Computed values

monoclinic Rb₄EuSi₂Se₆ [C2, No. 5]
functional: PBE
computed band gap: 0.6 eV

PtS [P42/mmc]
functional: DD-r2SCANH with spin-orbit coupling
computed band gap: 1.2 eV
experiment: optical gap = 0.8 eV (298 K)

trigonal calcium magnesium nitride (CaMg₂N₂) [P3̄m1, No. 164], start: r²SCAN
functional: GW (G₀W₀@r2SCAN)
computed band gap: 3.8 eV
experiment: band gap = 3.2 eV (trigonal P-3m1, powder, 300 K, diffuse reflectance)

tetragonal Ba₂RuH₄ [P4₂/mnm, No. 136]
functional: r2SCANh
computed band gap: 2.1 eV

monoclinic Be₁₁C₄N₂ [C2/m, No. 12]
functional: r2SCAN+rVV10
computed band gap: 2.1 eV

orthorhombic SrCuScS₃ [Cmcm, No. 63]
functional: HSE06
computed band gap: 1.9 eV
experiment: band gap = 2.24 eV (powder, diffuse reflectance)

tetragonal Mo₂HF₇ [I4₁md, No. 109]
functional: r2SCAN+U
computed band gap: 3.9 eV

monoclinic Li₄MgReO₆ [C2, No. 5]
functional: r2SCAN
computed band gap: 0.4 eV

Si4H9Cl5 [P1]
functional: r2SCAN+D4
computed band gap: 5.1 eV

MgSn2F6 [Pa-3]
functional: HSE06
computed band gap: 5.3 eV

tetragonal ZnNi₂O₄ [I4₁/a, No. 88]
functional: r2SCAN+U
computed band gap: 0.2 eV

tetragonal CuZn₂AlSe₄ [I4̄2m, No. 121]
functional: DD-r2SCANH with spin-orbit coupling
computed band gap: 2.5 eV

hexagonal ScMn₆Ga₄Sn₂ [P6/mmm, No. 191]
functional: r2SCAN
computed band gap: 0.0 eV

rhombohedral Na₅AuSb₂ [R3̄m, No. 166]
functional: HSE06
computed band gap: 0.7 eV

Th4Ni3Rh [P21/m]
functional: PBEsol
computed band gap: 0.0 eV

Cu2PtCl4F2 [C2/m]
functional: HSE06
computed band gap: 2.6 eV

monoclinic CaIrReO₆ [P2₁, No. 4]
functional: r2SCAN+rVV10
computed band gap: 0.7 eV

cubic KIn₃Br₄ [Pm3̄m, No. 221]
functional: r2SCAN+rVV10
computed band gap: 1.2 eV

monoclinic YICl [P2₁/m, No. 11]
functional: r2SCAN+rVV10
computed band gap: 0.7 eV

rhombohedral Sr₂AsI [R3̄m, No. 166]
functional: HSEsol
computed band gap: 2.1 eV

LaPCl [P21/c]
functional: G0W0 with spin-orbit coupling
computed band gap: 1.6 eV

orthorhombic LuMoI₂Cl₄ [Pmma, No. 51]
functional: r2SCAN+U
computed band gap: 2.5 eV

Mg3CdS4 [Pmn21]
functional: r2SCAN
computed band gap: 3.4 eV

SbO(PO4) [C2/c]
functional: HSE06
computed band gap: 4.8 eV

monoclinic USb₂O₆ [C2/m, No. 12]
functional: PBE
computed band gap: 1.4 eV

rhombohedral tin(II) oxide (SnO) [R3̄, No. 148]
functional: HSE06
computed band gap: 2.2 eV
experiment: SnO (P4/nmm): band gap = 0.7 eV (indirect, optical absorption)

tetragonal La₃BiSe₃ [P4/nmm, No. 129]
functional: r2SCAN+rVV10
computed band gap: 0.0 eV

rhombohedral Gd₂SBr₂ [R3̄m, No. 166]
functional: r2SCAN+rVV10
computed band gap: 0.6 eV

tetragonal Mo₂RuSb₇ [I4/mmm, No. 139]
functional: HSE06
computed band gap: 0.7 eV

Cs2SrCaBi2 [P-4m2]
functional: HSE06
computed band gap: 1.6 eV

rhombohedral CsRbO [R3m, No. 160]
functional: r2SCAN
computed band gap: 1.2 eV

orthorhombic Be₂BO₂(BO₃) [Ima2, No. 46], start: r²SCAN
functional: GW (G₀W₀@r2SCAN)
computed band gap: 9.0 eV